AuB₃As₃ (space group Pm, No. 6); DFT (PBE); DOS within ~0.2 eV of EF: 0.234 states/eV per atom
3R-MoS₂, +0.5% biaxial strain in the (0001) plane; PBE+D3(BJ); (0001) out-of-plane strain: -0.267 %
lithium strontium niobium oxide Li₂SrNb₂O₇ (space group Cmcm, No. 63), +1.5% biaxial strain in the (001) plane, other dimensions held; PET-OMat-S (machine-learned potential); strain energy: 4.643 meV/atom; average of the two in-plane principal stresses (tension taken as positive): 3.833 GPa
B₂NP (space group P-3m1, No. 164), at 2 GPa; rVV10; relative volume change: -3.943 %
lanthanum cobalt copper antimonide La₂CoCuSb₄ (space group P-4m2, No. 115); WC; DOS within ~0.2 eV of EF: 0.668 states/eV per atom; spin polarization near the Fermi level: -35.16 %; largest on-site spin moment: 0.871 μB
MnPtPdNi (space group Pmmm); vdW-DF-cx; net magnetization: 1.17 μB/atom
Ga4TeSeS2 (space group P3m1), -1.2% biaxial strain in the (0001) plane; PBE+D3(BJ); lowest zone-center optical phonon frequency (negative if imaginary): 22.18 cm⁻¹
RuCo4Cu (space group C2/m); MACE-MPA-0 (machine-learned potential); lowest zone-center optical phonon frequency (negative if imaginary): 101.1 cm⁻¹
TaWSSe₃ (space group P3m1, No. 156), +1.5% biaxial strain in the (0001) plane; PBE+D3(BJ); DOS within ~0.2 eV of EF: 0.432 states/eV per atom; strain energy: 6.039 meV/atom; average of the two in-plane principal stresses (tension taken as positive): 3.318 GPa
Ga₄PN₃ (space group P-43m, No. 215); GFN1-xTB (tight binding); average volume per atom: 15.2 Å3/atom
AlSb (space group F-43m), -2.4% uniaxial strain along [110], other dimensions held; DFT (PBEsol) (remark: without LO-TO splitting); maximum zone-center phonon frequency (no LO-TO splitting): 321 cm⁻¹ [experiment: unstrained AlSb (F-43m): highest zone-centre phonon 319 cm⁻¹ (infrared reststrahlen reflectivity)]
sodium lithium sulfide Na₃LiS₄ (space group P-6m2, No. 187); HSE06@PBE; calculated band gap: 2.22 eV
PbSiI₆ (space group C2, No. 5); PBE+D3(BJ); me*: 0.93 m₀
AgMgBO₃ (space group P6₃/mmc, No. 194); r2SCAN+rVV10; me*: 0.36 m₀
Fe-Co compound FeCo₃ (space group P-6m2, No. 187); DFT (PBE); average volume per atom: 11.1 Å3/atom
nickel tin niobium oxide NiSnNb₂O₈ (space group C2/m, No. 12); PET-OMat-S (machine-learned potential); lowest zone-center optical phonon frequency (negative if imaginary): 125.3 cm⁻¹
manganese zinc tin carbide Mn₆ZnSnC₂ (space group P4/mmm, No. 123), +3.6% uniaxial strain along [100], other dimensions held; MACE-MPA-0 (machine-learned potential); strain energy: 10.77 meV/atom; σ_uniaxial (tensile > 0): 7.690 GPa
LaPt₂GeGa (space group Pmm2, No. 25), on the lattice of LaPt2GeSi; DFT-LDA; DOS within ~0.2 eV of EF: 0.536 states/eV per atom
Ta4WVC6 (space group P3m1), -2.4% biaxial strain in the (0001) plane; DFT (PBE); a-axis length: 3.053 Å; lattice parameter c: 15.50 Å; ρ_calc: 13.68 g/cm3; ⟨dNN⟩: 2.174 Å; minimum first-shell distance around V: 2.118 Å; largest V–ligand distance in the first coordination shell: 2.123 Å
indium gallium aluminum antimonide InGaAl₈Sb₁₀ (space group Cm, No. 8); DFT (PBE); average volume per atom: 30.8 Å3/atom
scandium cobalt ruthenium oxide Sc₂CoRuO₆ (space group C2/m, No. 12); SevenNet-l3i5 (machine-learned potential); average volume per atom: 11.6 Å3/atom
CaMgAsI (space group Pmm2, No. 25); PBE+D3; me*: 0.21 m₀
Rh; DFT (PBE); bulk modulus B0: 254 GPa [experiment: bulk modulus 271 GPa (fcc)]
PdSi (space group Fm-3m); DFT-LDA; E_f: -0.15 eV atom⁻¹ [experiment: PdSi (Pnma): formation enthalpy -57.8 kJ/mol]